Calculated properties

RbBaBi in P63/mmc was studied in r2SCAN+rVV10, where its bulk modulus equals 23 GPa.
Re2B in I4/mcm was studied in r2SCAN, where its bulk modulus equals 402 GPa.
Within PBE, ScBe2 in Fd-3m is found to have a bulk modulus of 91 GPa.
NdCrB2S in P3m1 was studied in PBE, where its bulk modulus equals 132 GPa.
Within r2SCAN, WMo2Si6 in I4/mmm is found to have a bulk modulus of 225 GPa.
Al2CrTe4 in I4/m was studied in r2SCAN, where its bulk modulus equals 20 GPa.
TiCrBeB2 in P42/mnm (nonmagnetic calculation) was studied in r2SCAN, where its bulk modulus equals 229 GPa.
Sc2BeC2 in I4/mmm was studied in PBE, where its bulk modulus equals 127 GPa.
Within r2SCAN, Lu3Ni2AgAl3 in P-62m (no spin) is found to have a bulk modulus of 102 GPa.
K2LiMnF6 in I4/mmm was studied in r2SCAN+U, where its bulk modulus equals 52 GPa.
KMnP in P4/nmm was studied in r2SCAN+rVV10, where its bulk modulus equals 35 GPa.
Within PBE, ditungsten trinitride in I4/mmm is found to have a bulk modulus of 292 GPa.
When VSi2 (P6422) is measured, the bulk modulus is 167.2 GPa (single crystal, Hill average of measured single-crystal elastic constants). Within PBE, C40 vanadium disilicide is found to have a bulk modulus of 175 GPa.
Within r2SCAN+rVV10, RbMg2HTe2 in P4/mmm is found to have a bulk modulus of 29 GPa.
Within PBE, LaAu2Al in Cmcm is found to have a bulk modulus of 86 GPa.
Within r2SCAN, V4TcAs4 in I4/m is found to have a bulk modulus of 127 GPa.
Pb2GeSiO6 in R-3 was studied in r2SCAN+rVV10, where its bulk modulus equals 49 GPa.
Within r2SCAN+U, CoHfF6 in P21/c is found to have a bulk modulus of 12 GPa.
Within r2SCAN, Hf3Hg in R3m is found to have a bulk modulus of 108 GPa.
CeNiC2 in Cc (nonmagnetic calculation) was studied in r2SCAN, where its bulk modulus equals 162 GPa.
Within PBE, V7B10P2 in P-6m2 is found to have a bulk modulus of 258 GPa.
ScNbIn2 in P4/mmm was studied in r2SCAN, where its bulk modulus equals 102 GPa.
Within r2SCAN+rVV10, SnCl2F2 in I4/mmm is found to have a bulk modulus of 27 GPa.
Within r2SCAN+rVV10, KSi2O4Cl in R-3m is found to have a bulk modulus of 37 GPa.
dicalcium lead tetraoxide in Pbam was studied in r2SCAN+rVV10, where its bulk modulus equals 122 GPa.
TiWFe2B2 in P-62m was studied in r2SCAN, where its bulk modulus equals 250 GPa.
Within r2SCAN, Cu3AsS4 in P-43m is found to have a bulk modulus of 80 GPa.
Within r2SCAN, EuNbO2N in Pmc21 is found to have a bulk modulus of 156 GPa.
Within PBE, Li2Rh3B2 in Pbam is found to have a bulk modulus of 162 GPa.
YFe2B2 in Fddd was studied in PBE, where its bulk modulus equals 175 GPa.
ZnMnTi2O6 in R3 was studied in r2SCAN, where its bulk modulus equals 183 GPa.
Sc2Be17 in R-3m was studied in PBE, where its bulk modulus equals 114 GPa.